DFT results

Mo2ZnN (space group P63/mmc) by PBE -> mean atomic volume 12.8 A^3/atom
Li2CoFe3O6 (space group C2) by r2SCAN+U -> mean atomic volume 9.4 A^3/atom
Na2PtO3 (space group Fddd) by r2SCAN -> mean atomic volume 11.1 A^3/atom [observed: volume 11.17 Å³/atom (diffraction)]
TaIrGe (space group Pnma) by r2SCAN -> mean atomic volume 15.9 A^3/atom
CaFe2O4 (space group R3m) by r2SCAN -> mean atomic volume 12.0 A^3/atom
NaCo4S5 (space group P-6m2) by r2SCAN -> mean atomic volume 16.0 A^3/atom
Ba2MnSbO6 (space group I4/mmm) by PBE -> mean atomic volume 13.8 A^3/atom
Fe2IrPt (space group P4/mmm) by PBE -> mean atomic volume 13.6 A^3/atom
U4BN3 (space group R-3m) by r2SCAN -> mean atomic volume 15.2 A^3/atom
MnSeO4 (space group Cmcm) by PBE -> mean atomic volume 13.7 A^3/atom [observed: MnSeO4 (Pnma): volume 13.39 Å³/atom (diffraction)]
PbHfO3 (space group R-3) by PBE -> mean atomic volume 19.1 A^3/atom [observed: PbHfO3 (Pbam): volume 13.97 Å³/atom (diffraction)]
MgUF6 (space group R-3) by r2SCAN+rVV10 -> mean atomic volume 14.3 A^3/atom
Cd2MnOsO6 (space group P21/m) by r2SCAN -> mean atomic volume 11.2 A^3/atom
La4CdZnO6S2 (space group I-4m2) by r2SCAN -> mean atomic volume 17.7 A^3/atom
LiMnBi (space group P4/nmm) by r2SCAN+rVV10 -> mean atomic volume 21.8 A^3/atom
ZnBe3O4 (space group P63mc) by r2SCAN -> mean atomic volume 8.0 A^3/atom